Simulation summary

Calculations on Rb<sub>2</sub>AlGaS<sub>4</sub> (space group Pm, monoclinic) (SL with (m, n) = (2, 2)) with r²SCAN yield a ΔH<sub>f</sub> of -1.35 eV/atom.
With HSE, we obtain for SrAgBiSe<sub>3</sub> (space group P2<sub>1</sub>/m, monoclinic) a calculated electronic band gap of 1.56 eV.
Calculations on SiGeS2Se2 (space group C2/m) (1 + 1 superlattice) with DFT-LDA yield a directional harmonic mean hole mass ⟨1/m<sub>h</sub>*⟩⁻¹ of 1.431 m_e.
Calculations on TiMoCu (space group P4/nmm, tetragonal) with EAM (force field) yield an isotropic shear modulus μ (Hill approximation) of 67.00 GPa, a Young's modulus (Voigt–Reuss–Hill average) of 173.4 GPa, an elastic modulus C<sub>11</sub> of 213.3 GPa, an elastic modulus C<sub>12</sub> of 112.7 GPa, an elastic modulus C<sub>13</sub> of 107.9 GPa and an elastic modulus C<sub>33</sub> of 185.6 GPa.
With r²SCAN, we obtain for HfZrTiRuN4 (space group P2/m) (1 + 1 superlattice) a mean atomic volume of 10.8 Å3/atom.
With r²SCAN, we obtain for TaZrInGa (space group P4mm) a calculated electronic band gap of 0.00 eV.
With MACE-MPA-0 (machine-learned potential), we obtain for Ti<sub>2</sub>AgAu (space group P2/m, monoclinic) (SL with (m, n) = (2, 2)) a ΔH<sub>f</sub> of -0.14 eV/atom.
With MVS, we obtain for HfZrCuAgSn<sub>4</sub> (space group Pmm2, orthorhombic) (SL with (m, n) = (1, 1)) an electronic density of states near the Fermi level (within about 0.4 eV) of 0.408 states/eV per atom.
Calculations on B2 MoW (space group Pm-3m) (1 + 1 superlattice) with PET-OMAD-S (machine-learned potential) yield a mean atomic volume of 15.5 Å3/atom.
With GGA-PBEsol, we obtain for LiSePS (space group Pm) a ΔH<sub>f</sub> of -0.62 eV/atom.
Calculations on HfMn2Co2Zn (space group P-4m2) (2 + 2 superlattice) with GGA-PBEsol yield an electronic density of states near the Fermi level (within about 0.4 eV) of 1.105 states/eV per atom, a spin polarization near the Fermi level of -4.76 %, an isotropic shear modulus μ (Hill approximation) of 69.17 GPa, a Young's modulus (Voigt–Reuss–Hill average) of 185.1 GPa, a maximum local spin moment of 1.104 μ_B and a Poisson's ratio from the Hill-averaged bulk and shear moduli of 0.338.
Calculations on Zn<sub>2</sub>HfSnO<sub>6</sub> (space group R3, rhombohedral) (SL with (m, n) = (1, 1)) with GGA-PBEsol yield a ΔH<sub>f</sub> of -2.13 eV/atom.
With SG4, we obtain for MgGeSbAs (space group I212121) (3 + 3 superlattice) a calculated electronic band gap of 0.37 eV.
Measurements on PtSi (Pnma) find a volume of 14.95 Å³/atom (diffraction). Calculations on orthorhombic platinum monosilicide with r²SCAN yield a mean atomic volume of 15.1 Å3/atom.
Calculations on Mg<sub>4</sub>Ru<sub>2</sub>CuAg (space group P4/mmm, tetragonal) (SL with (m, n) = (3, 3)) with rev-vdW-DF2 (remark: doubtful: it includes the strain energy of another functional's geometry) yield a ΔH<sub>f</sub> of -0.03 eV/atom.
With HSE, we obtain for Ru<sub>2</sub>SiGe (space group Fm-3m, cubic) (SL with (m, n) = (1, 1)) an electronic density of states near the Fermi level (within about 0.4 eV) of 0.119 states/eV per atom.
Calculations on PrCuO<sub>3</sub> (space group R-3c, rhombohedral) with SevenNet-l3i5 (machine-learned potential) yield a highest Γ-point phonon frequency of the simulation cell of 519.6 cm^-1.
Calculations on AgPtCu2 (space group P2/c) (2 + 2 superlattice) with r²SCAN yield a density of 12.62 g/cm3, an average distance from each atom to its closest neighbor of 2.637 Å, a lattice parameter a of 4.533 Å, a b-axis lattice constant of 5.576 Å, a c lattice constant of 4.773 Å and a β angle of the conventional unit cell of 110.3 degrees.
With LAK, we obtain for cesium tin triiodide (space group R3m, rhombohedral) (remark: doubtful: it includes the strain energy of another functional's geometry) a ΔH<sub>f</sub> of -1.15 eV/atom.
With GGA-PBEsol, we obtain for Nb2NiRu (space group Pmma) (4 + 4 superlattice) an electronic density of states near the Fermi level (within about 0.4 eV) of 1.008 states/eV per atom.
Calculations on TiCoNiAl2 (space group Pc) (2 + 2 superlattice) with GGA-PBEsol yield a mean atomic volume of 13.1 Å3/atom.
Calculations on InAl2PSb2 (space group Imm2) with GGA-PBEsol yield a transverse wave speed c<sub>T</sub> in a polycrystalline solid of 2.602 km s⁻¹ and a Θ<sub>D</sub> (elastic) of 285.6 K.
With r²SCAN, we obtain for MgCdC<sub>3</sub> (space group P2/m, monoclinic) (SL with (m, n) = (1, 1)) a density of 4.720 g/cm3, an average distance from each atom to its closest neighbor of 1.728 Å, a lattice parameter a of 5.187 Å, a b-axis lattice constant of 4.705 Å, a c lattice constant of 5.240 Å and a β angle of the conventional unit cell of 108.1 degrees.
With MS0, we obtain for Hf<sub>4</sub>Os<sub>2</sub>Al<sub>3</sub>In<sub>3</sub> (space group P-3m1, trigonal) (SL with (m, n) = (2, 2)) a calculated electronic band gap of 0.00 eV.
Calculations on Ta5Nb5Ru2 (space group P2/c) (2 + 2 superlattice) with SCAN+rVV10 yield a calculated electronic band gap of 0.00 eV.
With r²SCAN, we obtain for Pb<sub>4</sub>Cd<sub>2</sub>Se<sub>3</sub>S<sub>3</sub> (space group Pmmm, orthorhombic) (SL with (m, n) = (1, 1)) a mean atomic volume of 26.0 Å3/atom.
With MS-B86bl, we obtain for HfBiSb (space group Pma2, orthorhombic) (SL with (m, n) = (2, 2)) (remark: doubtful) an electronic density of states near the Fermi level (within about 0.4 eV) of 0.355 states/eV per atom.
Calculations on ZrSnS2Se2 (space group Cc) with SevenNet-l3i5 (machine-learned potential) yield an isotropic shear modulus μ (Hill approximation) of 15.77 GPa, a Young's modulus (Voigt–Reuss–Hill average) of 40.47 GPa, a Poisson's ratio from the Hill-averaged bulk and shear moduli of 0.283, an aggregate compressional wave velocity V<sub>P</sub> of 3.377 km s⁻¹, a transverse wave speed c<sub>T</sub> in a polycrystalline solid of 1.857 km s⁻¹ and a Θ<sub>D</sub> (elastic) of 207.7 K.
Calculations on TiNbCo<sub>2</sub>Cu<sub>2</sub> (space group P-3m1, trigonal) with r²SCAN yield a density of 8.387 g/cm3, an average distance from each atom to its closest neighbor of 2.529 Å, a lattice parameter a of 4.134 Å, a c lattice constant of 5.160 Å and an avg. distance from Co to its 11 NNs of 2.650 Å.
Calculations on CrIr3 (space group Pm-3m) with optPBE-vdW yield a ΔH<sub>f</sub> of -0.21 eV/atom.
With HISS, we obtain for Mn<sub>2</sub>FeIr<sub>2</sub>CoAlGa (space group Pmm2, orthorhombic) (SL with (m, n) = (1, 1)) a net magnetization of 1.57 μB per atom.
With r²SCAN, we obtain for Mo4AlRuN2 (space group P-6m2) (1 + 1 superlattice) a ΔH<sub>f</sub> of -0.27 eV/atom.